Computed values

- V2O5 (I4/mmm): PBEsol V/N 12 Å3/atom [experiment: V2O5 (Pmmn): volume 12.91 Å³/atom (diffraction)]
- Mn3Co3Ni2 intermetallic (Immm, #71): PBEsol V/N 11 Å3/atom
- barium strontium gold oxide Ba3SrAu2O (C2/m, #12), ε_[010] = -0.5%, uniaxial: r2SCAN lattice parameter a 7.307 Å, unit-cell parameter b 16.82 Å, unit-cell edge length c 4.990 Å, density 6.740 g cm⁻³, average distance from each atom to its closest neighbor 2.872 Å, shortest bond length from Sr to its first coordination sphere 2.495 Å
- NbZn4 intermetallic (R-3m, #166): PET-OMat-S (machine-learned potential) wavenumber of the lowest-lying optical phonon at the Brillouin zone centre (negative if imaginary) 32.16 1/cm
- spinel ZnGa2O4, +1.6% strain along the [001] axis, no transverse cell relaxation: PBEsol+U calculated smallest valence-to-conduction band gap at the same k-point 2.647 eV
- Zr2SiGe3 (C2, #5), using the Ti2SiGe3 cell parameters: LDA DOS near EF (about ±0.2 eV) 0.299 states/eV per atom
- Mg2MnCdSeTe3 (Pm), on the lattice of Mg2CdHgSeTe3: r2SCANh total magnetic moment per atom 0.6 Bohr magnetons per atom
- MgSiSe3 (C2/c, #15): r2SCAN+rVV10 average electron effective mass 0.27 m0
- CN2OTe2 (P2_12_12_1, #19): N12-SX calculated band gap Eg 0.9 eV
- CoAl2SeO8 (Cmmm, #65): PBEsol DOS near EF (about ±0.4 eV) 0.228 states/eV per atom, spin polarization near the Fermi level -60.47 %, highest spin magnetic moment among all atomic sites 0.624 Bohr magnetons
- Hf2Mn3Ga intermetallic (R-3m, #166), under an applied pressure of 5 GPa: r2SCAN lattice parameter a 4.837 Å, unit-cell edge length c 12.38 Å, density 11.75 g cm⁻³, average distance from each atom to its closest neighbor 2.568 Å
- LiNbO3-type MgTiO3 (R3c, #161), ε_[1-100] = +0.75%, uniaxial: HSE06+BSE EB of the lowest-lying direct exciton 0.908 eV, optical gap (lowest bright exciton) 4.552 eV, n at 589 nm including e–h interaction 2.290 [experiment: unstrained MgTiO3 (geikielite (hexagonal), R-3): refractive index 2.19 (mean index)]
- Hf2MnIr2NiAl2 (P-4m2, #115): r2SCAN enthalpy of formation -0.8 eV atom⁻¹
- Nb3Mo7 (C2/m): TM calculated band gap Eg 0.0 eV
- Li2CdSiSe3Te (Cm), at 0.5 GPa: SevenNet-l3i5 (machine-learned potential) V/N 26 Å3/atom
- PdNi3GeSi3 (R3, #146), ε_[11-20] = -1%, uniaxial: PBEsol V/N 12 Å3/atom
- zinc titanium bromide ZnTiBr6 (Fm-3m, #225): HSE06 calculated smallest valence-to-conduction band gap at the same k-point 1.612 eV
- lead tin sulfide Pb3SnS4 (Pmn2_1, #31): HSE06 V/N 27 Å3/atom
- Nb3Al2Mo4 intermetallic (P-3m1, #164), ε_[1-100] = -1.5%, uniaxial: HSE06 (remark: doubtful: the k-mesh, or the interpolation on it, may be too coarse) DOS near EF (about ±0.2 eV) 0.425 states/eV per atom
- Bi4S3Te3 (Cm, #8): LDA direction-averaged hole mass mh (harmonic mean) 0.333 m0
- uranium cobalt phosphide UCoP2 (P4/nmm, #129): PBEsol lattice parameter a 3.647 Å, unit-cell edge length c 9.081 Å, density 9.871 g cm⁻³, average distance from each atom to its closest neighbor 2.467 Å
- indium gallium magnesium oxide InGaMgO4 (R3m, #160), ε_biax = -0.8% in the (0001) plane: r2SCAN strain energy Es 1.362 meV per atom, mean in-plane normal stress in the tension-positive convention -2.475 GPa
- Sc3S4 (I-43d): MACE-MPA-0 (machine-learned potential) G_VRH 24.60 GPa, E_Hill 67.23 GPa, elastic constant C11 148.1 GPa, elastic constant C12 51.79 GPa, elastic constant C44 15.14 GPa, VRH Poisson's ratio 0.366
- AgCu intermetallic (P4/mmm, #123), -2.25% strain along the [110] axis, no transverse cell relaxation: EAM (force field) strain energy Es 4.672 meV per atom, applied uniaxial stress (σ > 0 for tension) -4.658 GPa